Simulation summary

Q: What does HISS give for Sc3As2 (space group No. 62)?
A: The calculated energy gap is 0.0 eV.

Q: What does HISS+SOC give for TaIrO4 (space group C2/m)?
A: The calculated energy gap is 3.9 eV.

Task: estimate the HSEsol result for SrPt2CuSi2 (space group No. 164).
Answer: calculated energy gap 0.0 eV

Task: estimate the MACE-MPA-0 (machine-learned potential) result for the neutral cobalt vacancy (V_Co) (site 4 of 4) in Ta2NbWCo8 (space group No. 156) (36-atom simulation cell, with respect to the elemental phases).
Answer: formation enthalpy 1.9 eV

Task: estimate the rev-vdW-DF2 result for a neutral gold-on-palladium antisite (Au_Pd) in Pd2AuSn4 (space group No. 166) (28-atom simulation cell).
Answer: density of states within about 0.4 eV of the Fermi energy 0.355 states/eV per atom

Q: What does r2SCAN meta-GGA give for ordered In0.5Al0.5As0.25Sb0.75 (space group No. 5)?
A: The lattice parameter a is 8.801 Å, the unit cell dimension b is 12.47 Å and the lattice parameter c is 6.238 Å.

Q: What does vdW-DF3-opt1 give for Ti3Mo5 (010) (space group No. 12) (11.2 Å thin film)?
A: The work function Φ is 4.7 eV.

Q: What does HSE06 hybrid DFT give for TiTa2NbC3 (space group No. 160)?
A: The density of states within about 0.4 eV of the Fermi energy is 0.374 states/eV per atom.

Task: estimate the HSE06+D3(BJ) result for a nanosheet of InBi2Se4 (space group No. 166) (2L).
Answer: calculated energy gap 0.0 eV

Q: What does HSE06 hybrid DFT give for Ti3Sn (space group No. 139) (remark: doubtful: it includes the strain energy of another functional's geometry)?
A: The E_form is -0.3 eV per atom.

Task: estimate the DFT (PBEsol) result for scheelite-type calcium molybdate.
Answer: volume 13 Å3/atom
When CaMoO4 (I41/a) is measured, the volume is 12.98 Å³/atom (diffraction).

Q: What does GAM give for Ag3Cu2Al (space group No. 156)?
A: The density of states within about 0.4 eV of the Fermi energy is 0.279 states/eV per atom.

Task: estimate the HSE06 hybrid DFT result for Hf2CrSi2 (space group No. 127).
Answer: E_form -0.5 eV per atom

Q: What does r2SCAN meta-GGA give for a substitutional phosphorus impurity at the sulfur site (P_S) in tolovkite (IrSbS) (space group No. 198) (site fraction 1/8)?
A: The energy of substitution is 0.8 eV.

Task: estimate the HSE06 hybrid DFT result for the neutral platinum vacancy (Vac_Pt) in VPtGa (space group No. 63) (24-atom simulation cell).
Answer: density of states within about 0.4 eV of the Fermi energy 0.325 states/eV per atom, net spin magnetisation per cell 0.000 μB and maximum local spin moment 2.284 μB

Task: estimate the BEEF-vdW result for Sr3Cu2Fe2As4 (space group P-3m1).
Answer: density of states within about 0.4 eV of the Fermi energy 0.501 states/eV per atom, spin polarization near the Fermi level -30.41 % and maximum local spin moment 2.732 μB

Q: What does r2SCAN+rVV10 give for a substitutional cobalt impurity at the tin site (Co_Sn) in ilmenite-type calcium stannate (site fraction 1/8)?
A: The energy of substitution is 3.9 eV.

Task: estimate the r2SCAN+D3(BJ) result for Sc2AlN3 (100) (space group No. 11) (16.0 Å thin film).
Answer: work function Φ 3.5 eV

Q: What does HSE06 hybrid DFT give for a substitutional mercury impurity at the thallium site (Hg_Tl) in Li2TlI3 (space group No. 115) (site fraction 1/4) (remark: doubtful: a missing or small moment may come from starting with too little spin, or none)?
A: The calculated largest spacing between adjacent energy levels near the Fermi level is 2.118 eV, the calculated energy gap between occupied and unoccupied states is 0.000 eV, the net spin magnetisation per cell is 0.000 μB and the maximum local spin moment is 0.000 μB.

Task: estimate the TPSS result for strontium hexaboride (110) (space group No. 221) (5.9 Å thin film) (remark: doubtful).
Answer: work function Φ 4.7 eV
When SrB6 (Pm-3m) is measured, the work function is 2.7 eV (effective Richardson value, thermionic emission).

Q: What does DFT (PBEsol) give for K5AuCl4 (space group No. 12)?
A: The transverse elastic wave velocity in the polycrystal is 1.776 km/s and the Θ_D (elastic) is 186.3 K.

Q: What does r2SCAN meta-GGA give for the (110) surface of Zr3RhN (space group Cmcm) (6.2 Å film)?
A: The average nearest-neighbor distance is 2.267 Å, the slab thickness d between the centres of the outermost atoms is 5.174 Å and the minimum interatomic distance is 2.091 Å.

Task: estimate the HSEsol result for a nanosheet of ordered ZrS0.5Se1.5 (space group No. 31) (1 layer thick).
Answer: calculated energy gap 1.2 eV

Task: estimate the r2SCAN meta-GGA result for the neutral nitrogen vacancy (V_N) (site 3 of 3) in In2NP (space group No. 156) (36-atom simulation cell).
Answer: average outward displacement of the defect's nearest neighbors 0.016 Å and maximum atomic displacement in the host lattice 0.593 Å

Q: What does HSE06 hybrid DFT give for Mn3Cu4Ge2 (10-10) (space group No. 189) (12.0 Å thin film) (remark: doubtful: it includes the strain energy of another functional's geometry)?
A: The γ_surf is 1.0 J m⁻².

Task: estimate the DFT (PBEsol) result for the neutral gallium vacancy (V_Ga) in Ir2ZnGa (space group No. 225) (32-atom simulation cell, with respect to the elemental phases) (remark: doubtful).
Answer: formation enthalpy 3.5 eV

Task: estimate the DFT-LDA result for a neutral Te vacancy (3-fold site) in Cs2CaCd2Te4 (space group C2/m) (36-atom cell, from the pure elements) (remark: doubtful: it includes the strain energy of another functional's geometry).
Answer: formation enthalpy 2.3 eV

Q: What does DFT (PBEsol) give for melilite Sr2CoGe2O7?
A: The maximum local spin moment is 2.403 μB.
When Sr2CoGe2O7 (P-421m) is measured, the ordered moment is 2.81 μB (for Co, 2.5 K, neutron powder diffraction).

Task: estimate the DFT (PBEsol) result for a substitutional rhenium impurity at the manganese site (Re_Mn) in MnFe2Si (space group No. 225) (site fraction 1/8).
Answer: energy of substitution 1.1 eV

Q: What does rVV10 give for a nanosheet of CrSeI (space group No. 11) (1 layer thick)?
A: The conduction-band effective mass is 0.56 mₑ.

Q: What does r2SCAN meta-GGA give for a neutral tantalum-on-cobalt antisite (Ta_Co) in Ti2Ta2Co (space group No. 139) (25-atom simulation cell, with respect to the elemental phases) (remark: doubtful: it includes the strain energy of another functional's geometry)?
A: The formation enthalpy is 1.6 eV.

Q: What does DFT-LDA give for Pt2BiSbAs2 (space group No. 4)?
A: The density of states within about 0.4 eV of the Fermi energy is 0.179 states/eV per atom and the enthalpy of mixing ΔH_mix from the P213 end members PtSbAs and PtBiAs is 6.979 meV atom⁻¹.